Computed values

Crystal; Space group; Theory; Atomic volume [Å3/atom]; lab value
AgAs2CrK4; Pmma, #51; r2SCAN; 30.0; -
B4LaOs3W; Pc, #7; PBE; 13.3; -
ClCsFe2O3; P6322, #182; PBE; 23.5; -
B4NdOs4; P42/n, #86; PBE; 12.9; volume = 12.71 Å³/atom (diffraction)
B4Li2Nb3O3; P-3m1, #164; PBE; 10.2; -
Hf2Te; C2/m, #12; r2SCAN+rVV10; 23.8; -
Bi2F4O2Sn; Cmcm, #63; PBE; 17.0; -
SrZn2; P-62m, #189; r2SCAN; 24.0; SrZn2 (Imma): volume = 24.28 Å³/atom (diffraction)
Ba2Cu(PO4)2; C2/m; HSE06; 16.1; -
mercury oxide; R-3, #148; r2SCAN+rVV10; 18.7; HgO (Imm2): volume = 16.13 Å³/atom (diffraction)
B2Co2Hf; Fddd, #70; r2SCAN; 10.8; -
GaIrMg; Pnma, #62; r2SCAN; 15.2; -
K6Po2Te; I4/mmm, #139; r2SCAN+rVV10; 46.5; -
Li7N2F; Cmmm; r2SCAN; 10.3; -
SrO; P63/mmc; r2SCAN; 17.1; SrO (Fm-3m): volume = 17.19 Å³/atom (298 K, diffraction)
Ge2Pt3Sr; P6/mmm, #191; r2SCAN; 18.7; -
Co3H3O12Te2; P1, #1; r2SCAN+rVV10; 9.4; -
Be3P2; I41/acd; r2SCAN; 13.2; -
C36 Fe2Sc; P63/mmc, #194; r2SCAN; 14.6; Fe2Sc (Fd-3m): volume = 14.53 Å³/atom (diffraction)
PbHfF6; R-3; r2SCAN; 13.7; -
Ir2LiSc; Fm-3m, #225; r2SCAN; 14.6; -
CrLiO4V; P2/m, #10; r2SCAN+U; 9.0; -
Be4CoPd3; P4/mmm, #123; r2SCAN; 10.4; -
GeMg4Mn2O8; I4/mmm, #139; r2SCAN; 10.4; -